According to rev-vdW-DF2, hexagonal titanium diboride (TiB2) (space group No. 191) (with the lattice vectors of HfB2) has a lowest optical phonon at the zone centre (negative if imaginary) of 363.7 cm⁻¹.

According to DFT (PBEsol), YAlN2 (space group P-4m2) has a static dielectric constant of 11.9.

According to LAK, Sr2ZrRuO6 (space group I4/m) (remark: doubtful: it includes the strain energy of another functional's geometry) has a formation energy of -2.91 eV/atom.

According to revPBE, spinel zinc rhodate has a volume of 11.7 Å³/atom. Experiment gives it a volume of 11.12 Å³/atom (diffraction).

At the PET-OMat-S+D3(BJ) (machine-learned potential) level, rhombohedral ordered Ge2Sn0.5Si0.5N4 (space group No. 160) ((0001) in-plane biaxial strain of +1%) shows an energy relative to the unstrained cell of 3.442 meV/atom and a mean in-plane stress, positive in tension of 5.278 GPa.

At the DFT (r2SCAN) level, rhombohedral ordered NaTa0.5Nb0.5O3 (space group No. 148) (remark: doubtful) shows a hole mass (harmonic mean over directions) of 3.556 m_e.

According to DFT (r2SCAN), MgZnO2 (space group Imma) has a formation energy of -2.30 eV/atom.

At the DFT (PBEsol) level, orthorhombic ordered Ba1.5Sr0.5TiO4 (space group No. 38) (remark: doubtful) shows an electron effective mass of 0.62 m_e.

According to r2SCAN+rVV10, WTaS4 (space group P2/m) has a density of states within about 0.4 eV of the Fermi level of 0.422 states/eV per atom.

According to DFT-LDA, Hg2Cd2SeSTe2 (space group Pmm2) (-0.5% biaxial strain in the (001) plane) has a lattice constant a of 4.360 Å, a lattice constant b of 17.47 Å, a lattice constant c of 6.199 Å, a density of 6.981 g/cm³, a mean distance to the nearest neighbour of 2.625 Å and a shortest distance from Hg to its first shell of neighbours of 2.579 Å.

According to r2SCAN+SOC, AlSb (space group F-43m) (+2% biaxial strain in the (111) plane) has a hole mass (harmonic mean over directions) of 0.174 m_e, an energy relative to the unstrained cell of 8.728 meV/atom and a mean in-plane stress, positive in tension of 2.317 GPa. In the lab, unstrained AlSb (zincblende, F-43m) shows a hole mass of 0.4 m_e (300 K).

At the MACE-MPA-0 (machine-learned potential) level, hexagonal manganese iridium cobalt germanide Mn2IrCoGe2 (space group No. 187) shows a volume of 13.6 Å³/atom.

At the DFT (PBE) level, trigonal yttrium gallium nitride YGa2N3 (space group No. 164) shows a shear modulus (Hill average) of 71.56 GPa, a Young's modulus (Hill average) of 189.1 GPa, an elastic constant C11 of 320.8 GPa, an elastic constant C12 of 124.0 GPa and an elastic constant C13 of 81.88 GPa.

At the DFT (PBE) level, hexagonal lutetium lanthanum iridium boride LuLaIr6B4 (space group No. 191) (uniaxially strained by -1.5% along [0001]) shows a lattice constant a of 5.500 Å, a lattice constant c of 6.279 Å, a density of 15.25 g/cm³, a mean distance to the nearest neighbour of 2.371 Å, a shortest distance from B to its first shell of neighbours of 2.206 Å and a longest distance from B to its first shell of neighbours of 2.259 Å.

According to PBE+D3(BJ), rhombohedral hafnium chloronitride (HfNCl) (space group No. 166) (+2.4% biaxial (0001) strain at constant perpendicular cell length) has a lowest optical phonon at the zone centre (negative if imaginary) of 106.2 cm⁻¹ and a mean electronic relative permittivity of 4.992.

According to vdW-DF-cx, HfMo3Te8 (space group Pm) (remark: doubtful: it includes the strain energy of another functional's geometry) has a formation energy of -0.30 eV/atom.

According to DFT (r2SCAN), Mg3V2O8 (space group Cmce) has a largest spin moment on one atom of 0.000 μB.

At the PET-OMAD-S (machine-learned potential) level, trigonal ordered In0.5Al0.5P0.5Sb0.5 (space group No. 156) (+2.25% biaxial (11-20) strain at constant perpendicular cell length) shows a lowest optical phonon at the zone centre (negative if imaginary) of 50.32 cm⁻¹.

According to DFT (PBEsol), FePdCo2 (space group I4/mmm) has a volume of 11.9 Å³/atom.

At the DFT (PBEsol) level, tetragonal yttrium orthotantalate (YTaO4) (space group No. 115) shows a calculated smallest direct gap of 2.787 eV. Experimentally, YTaO4 (C2/c) has a band gap of 5.0 eV (transmittance).

According to DFT (PBE), tetragonal barium metatitanate has an electron effective mass of 0.64 m_e. Experimentally, BaTiO3 (P4mm) has an electron mass of 6.5 m_e.

According to DFT (PBEsol), CuO2 (space group Fd-3m) has a density of states within about 0.4 eV of the Fermi level of 1.108 states/eV per atom and a largest spin moment on one atom of 0.000 μB.

According to PBE+D3(BJ), monoclinic ordered Mg0.25Cd0.5Hg0.25Te (space group No. 8) (uniaxially strained by -2.4% along [001]) has an electron effective mass of 0.07 m_e.

At the DFT (PBE) level, monoclinic In3PAsBi (space group No. 6) ((001) in-plane biaxial strain of +0.8%) shows a longest distance from Bi to its first shell of neighbours of 2.915 Å and a strain normal to the (001) plane of -0.469 %.

According to DFT (PBEsol), monoclinic ordered CdSe0.875Te0.125 (space group No. 12) has a formation energy of -0.44 eV/atom.

According to SCAN, monoclinic InSbTe3 (space group No. 12) has a calculated band gap of 0.00 eV.

At the DFT-LDA level, cubic rubidium bromide (RbBr) (space group No. 221) (+2% biaxial (001) strain at constant perpendicular cell length) shows a mean distance to the nearest neighbour of 3.482 Å, a shortest distance from Rb to its first shell of neighbours of 3.482 Å and a longest distance from Rb to its first shell of neighbours of 3.482 Å.

At the DFT (PBE) level, orthorhombic lithium nickel silicide LiNiSi2 (space group No. 63) shows a density of states within about 0.2 eV of the Fermi level of 0.398 states/eV per atom.

According to DFT (PBE), Cd2SSe (space group Cm) (Cm order with 50% unlike pairs) has a formation energy of -0.62 eV/atom.

According to DFT (PBEsol), orthorhombic titanium tantalum germanide TiTaGe2 (space group No. 38) has a lowest optical phonon at the zone centre (negative if imaginary) of 97.49 cm⁻¹.

According to PET-OMat-S (machine-learned potential), Mg4Bi2Se (space group P4/mmm) has a lowest optical phonon at the zone centre (negative if imaginary) of -114.5 cm⁻¹.

According to PET-MAD-S 1.6+D3(BJ) (machine-learned potential), monoclinic indium gallium aluminum nitride In2GaAl3N6 (space group No. 8) (uniaxially strained by +2.4% along [100]) has a volume of 12.2 Å³/atom.